We ran PET-OMat-S (machine-learned potential) on PbSi5N8 [R-3m] (on the lattice of GeSi5N8) and found that its VRH shear modulus G is 212.1 GPa, its Young's modulus E in the Hill approximation is 530.5 GPa, its elastic modulus C11 is 643.9 GPa, its elastic modulus C12 is 196.9 GPa, its elastic modulus C13 is 195.6 GPa and its elastic modulus C33 is 728.8 GPa.
When GaAlO3 [R3, no. 146] is calculated with GW (G₀W₀@PBEsol), the computed lowest direct bandgap is 6.362 eV. In the lab, GaAlO3 (alloy, R-3c) shows a band gap of 6.45 eV (film, XPS energy-loss onset).
When MgCdZnO3 [P3m1, no. 156] is calculated with DFT (PBEsol), the enthalpy of formation is -1.7 eV per atom.
When a sheet of MoSeTe (+0.5% biaxial strain in its plane) is calculated with LAK (remark: doubtful), the valence band maximum below the vacuum level is 5.7 eV.
We ran DFT (PBEsol) on Sn5ZnP2BiAs [Amm2, no. 38] and found that its ρ_calc is 6.446 g/cm^3, its mean nearest-neighbor separation is 2.612 angstrom, its cell length a is 7.200 angstrom, its lattice constant b is 8.002 angstrom, its unit cell dimension c is 8.985 angstrom and its mean first-shell distance at the Sn site is 2.861 angstrom.
We ran DFT-LDA on Cu2PbO2 [C2/c, no. 15] (biaxial ε_∥ = -2.25%, (010) plane) and found that its electron effective mass is 0.39 m₀.
When zinc silicon nitride (ZnSiN2) [R3m, no. 160] is calculated with PBE+D3(BJ), the cell length a is 3.060 angstrom, the unit cell dimension c is 15.56 angstrom, the ρ_calc is 4.797 g/cm^3, the mean nearest-neighbor separation is 1.779 angstrom, the shortest Si nearest-neighbour distance is 1.650 angstrom and the longest center-to-vertex distance in the Si coordination polyhedron is 1.650 angstrom.
When PbBr2 [P42/mnm] is calculated with DFT (PBE), the directionally averaged hole effective mass (harmonic mean) is 0.998 m₀.
When tin monocarbide (SnC) [R3m, no. 160] (biaxial ε_∥ = +1.5%, (0001) plane) is calculated with HSE06 hybrid DFT (remark: doubtful: it includes the strain energy of another functional's geometry), the E_strained − E_unstrained is 18.65 meV/atom.
When TiCoZn2 [Fm-3m, no. 225] is calculated with PW91, the average DOS within approximately ±0.2 eV of the Fermi level is 0.554 states/eV per atom and the ⟨v_F⟩ is 3.553 10⁵ m/s.
We ran r2SCAN meta-GGA on LiCuTi4S8 [F-43m, no. 216] (under uniaxial strain of -2% in the [111] direction) and found that its atomic volume is 18 Å³ per atom.
When WZrSeTe3 [P3m1, no. 156] (under uniaxial strain of -0.75% in the [1-100] direction) is calculated with WC, the average DOS within approximately ±0.2 eV of the Fermi level is 0.344 states/eV per atom.